Computed values

| compound | space group | case | lab value | method | result |
|---|---|---|---|---|---|
| Ti<sub>3</sub>ZrC<sub>2</sub>As<sub>2</sub> | P3m1 | - | - | DFT (PBEsol) | average volume per atom 13.7 Å3/atom |
| PdNiGe | P4/nmm | -0.5% [001] uniaxial strain | - | rMS-RPBEl | average DOS within approximately ±0.2 eV of the Fermi level 0.163 states/eV per atom; strain energy E<sub>s</sub> 0.154 meV per atom; longitudinal stress in uniaxial tension (+) or compression (−) -1.015 GPa |
| Y<sub>2</sub>InBiO<sub>7</sub> | Ama2 | - | - | MACE-MPA-0 (machine-learned potential) | average volume per atom 13.9 Å3/atom |
| zircon-type ZrSiO<sub>4</sub> | - | - | thermal conductivity 5.02 W/(m K) (zircon, ceramic, 298 K), thermal conductivity 0.0401 W/(cm K) (zircon, single crystal, in the basal plane, 318.7 K, natural crystal with some impurity), thermal conductivity 4.05 W/(m K) (zircon, single crystal, along c, 311 K, natural mineral, high vacuum apparatus) | DFT (r2SCAN) | average κ<sub>L</sub> at room temperature 22.47 W/mK; lattice thermal conductivity perpendicular to the c axis at room temperature 21.33 W/mK; lattice thermal conductivity parallel to c (300 K) 24.75 W/mK; κ<sub>l</sub>,avg (300 K, no isotope scattering) 22.94 W/mK |
| ordered chalcopyrite ZnSnP<sub>2</sub> | - | - | - | DFT (PBEsol) | lowest q = 0 optical phonon frequency ν<sub>opt</sub> (minus sign if imaginary) 79.63 cm⁻¹ |
| CrRh<sub>4</sub>CuGa<sub>2</sub> | P4/mmm | at 7.5 GPa | - | DFT (PBEsol) | average volume per atom 12.7 Å3/atom |
| K<sub>2</sub>CdSnS<sub>4</sub> | I-42m | (110)-plane biaxial strain: +1% | - | PET-MAD-S 1.6 (machine-learned potential) | average volume per atom 25.9 Å3/atom |
| Ta<sub>3</sub>Al<sub>5</sub> | Pmmm | - | - | DFT (r2SCAN) | room-temperature resistivity 22.0 μΩ-cm |
| Nb<sub>2</sub>Si<sub>3</sub>C<sub>5</sub> | R3m | - | - | DFT (r2SCAN) | calculated density 4.618 g/cm³; ⟨d<sub>NN</sub>⟩ 1.947 Å; a-axis lattice constant 3.181 Å; ⟨d<sub>NN</sub>⟩ (Nb site, 4-fold coordination) 2.071 Å |
| famatinite Cu<sub>3</sub>SbS<sub>4</sub> | I-42m | (100)-plane biaxial strain: +0.8% | - | PET-MAD-S 1.6 (machine-learned potential) | strain energy E<sub>s</sub> 0.576 meV per atom; avg. in-plane stress (+ = tension) 0.607 GPa |
| γ′-GaSe | - | (0001)-plane biaxial strain: -1.5% | unstrained GaSe (P63/mmc): volume 24.24 Å³/atom (diffraction) | r²SCAN+D3(BJ) | average volume per atom 24.0 Å3/atom |
| La<sub>2</sub>NiCu | Amm2 | constrained to the La<sub>2</sub>PdCu lattice | - | DFT (r2SCAN) | ⟨d<sub>NN</sub>⟩ 2.795 Å; ⟨d<sub>NN</sub>⟩ (Ni site, 9-fold coordination) 3.027 Å |
| Hf<sub>2</sub>SnS<sub>6</sub> | P-3m1 | at 1.5 GPa | - | DFT (LDA) | average volume per atom 20.4 Å3/atom |
| In<sub>5</sub>As<sub>3</sub>SO<sub>2</sub> | Pmm2 | +0.8% [100] uniaxial strain | - | DFT (r2SCAN) | a-axis lattice constant 3.998 Å; b lattice parameter 12.55 Å; c-axis length 5.778 Å; calculated density 4.943 g/cm³; ⟨d<sub>NN</sub>⟩ 2.323 Å; minimum distance from As to its nearest neighbors 2.577 Å |
| TaTiSi | I4/mmm | - | - | vdW-DF-cx | average DOS within approximately ±0.4 eV of the Fermi level 0.621 states/eV per atom |
| Au<sub>2</sub>CdI<sub>4</sub> | P-42m | - | - | DFT (PBEsol) | lowest q = 0 optical phonon frequency ν<sub>opt</sub> (minus sign if imaginary) 10.64 cm⁻¹ |